Simulation summary

Ti₄FeRh intermetallic in P4/mmm was studied in DFT-LDA (remark: doubtful: it includes the strain energy of another functional's geometry), where its energy of formation equals -0.46 eV per atom.

Within rVV10, NbMo2Se2Te4 in P3m1 is found to have an energy of formation of -0.37 eV per atom.

Within r2SCAN+rVV10, Zn₂Hg₂SSe₃ in P3m1 (remark: doubtful: it includes the strain energy of another functional's geometry) is found to have an energy of formation of -0.51 eV per atom.

Within DFT (PBEsol), L12 TiPd₃ in Pm3̄m is found to have an energy of formation of -0.68 eV per atom. In the lab, TiPd3 (P63/mmc) shows a formation enthalpy of -260 kJ/mol.

LaPtAsO in P4/nmm was studied in MACE-MPA-0 (machine-learned potential), where its energy of formation equals -1.90 eV per atom.

C10H12P2O4 in P-1 was studied in rVV10, where its energy of formation equals -0.31 eV per atom.

Within PET-OMat-S (machine-learned potential), PtPd2NiGe4 in Pm is found to have an energy of formation of -0.41 eV per atom.

the gallium indium oxide GaInO₃ in Cmcm was studied in DFT (r2SCAN) (remark: doubtful: it includes the strain energy of another functional's geometry), where its energy of formation equals -1.85 eV per atom.

Within PET-MAD-S 1.6 (machine-learned potential), the lithium copper sulfide LiCuS in Cmcm is found to have an energy of formation of -0.85 eV per atom.

Within DFT (r2SCAN), the rubidium cobalt bismuth chloride RbCoBiCl₆ in P312 (spins ferromagnetic) is found to have an energy of formation of -1.31 eV per atom.

the lanthanum europium aluminum germanide LaEu₂Al₆Ge₆ in P3̄1m was studied in DFT (r2SCAN) (remark: doubtful: it includes the strain energy of another functional's geometry), where its energy of formation equals -0.53 eV per atom.

ordered Hf₀.₅Zr₀.₅N in Pmmn was studied in AM05 (remark: doubtful: it includes the strain energy of another functional's geometry), where its energy of formation equals -1.85 eV per atom.

Ti3NbB4 in R-3m was studied in PET-OMat-S (machine-learned potential), where its energy of formation equals -0.41 eV per atom.

Within optB86b-vdW, FeRh₂Ga₃ intermetallic in P4/mmm is found to have an energy of formation of -0.50 eV per atom.

ordered Zn₀.₂₅Hg₀.₇₅S in R3m was studied in PET-OMAD-S (machine-learned potential), where its energy of formation equals -0.32 eV per atom.

Ti₂VPt intermetallic in Ama2 was studied in hybrid DFT (HSE06), where its energy of formation equals -0.67 eV per atom.

ZrVCu2Si4 in P4mm was studied in hybrid DFT (HSE06), where its energy of formation equals -0.43 eV per atom.

Within PET-OMat-S (machine-learned potential), ordered Ge₀.₇₅Sn₀.₂₅C in Pm is found to have an energy of formation of 0.87 eV per atom.

Within MACE-MPA-0 (machine-learned potential), ZrTa₂S₂Se₄ in P3m1 (remark: doubtful: it includes the strain energy of another functional's geometry) is found to have an energy of formation of -1.00 eV per atom.

Within DFT (PBEsol), AuCu₅ intermetallic in P6̄2m is found to have an energy of formation of 0.00 eV per atom.

Within DFT (PBEsol), Ta₂AuAl intermetallic in I4/mmm is found to have an energy of formation of -0.26 eV per atom.

the iron copper aluminum carbide Fe₂CuAlC in P4/mmm was studied in DFT (PBEsol), where its energy of formation equals -0.05 eV per atom.

Within MS-B86bl, the nickel platinum selenide NiPtSe₂ in Pnnm is found to have an energy of formation of -0.04 eV per atom.

CuSn₃ intermetallic in Pm3̄m was studied in PET-OMat-S (machine-learned potential), where its energy of formation equals 0.19 eV per atom.